Calculated properties

In the lab, SrSeO4 (P21/c) shows a volume of 14.52 Å³/atom (diffraction). r2SCAN predicts that strontium selenate (SrSeO₄) (I4₁/a, No. 88) has an average volume per atom of 13.9 Å³ per atom. r2SCAN gives a (111)-oriented surface of TiFeCoAl (F4̄3m, No. 216) (no spin) (remark: may be polar) a surface energy of 3.41 J/m^2. r2SCAN gives cesium hexachlororhenate(IV) (Cs₂ReCl₆) (Fm3̄m, No. 225) a 1/α at 30.4 nm (TDDFT) of 131.1 nm, a 1/α at 58.4 nm (TDDFT) of 8.7 nm, a reflectance at a wavelength of 30.4 nm from time-dependent density functional theory of 0.37 %, a reflectance at a wavelength of 58.4 nm from time-dependent density functional theory of 14.0 % and an attenuation length at λ = 30.4 nm normalized to its value at λ = 58.4 nm of 15.1. r2SCAN gives zinc titanium nitride (ZnTiN₂) (Pna2₁, No. 33) an ion-clamped dielectric constant (r²SCAN) of 7.24.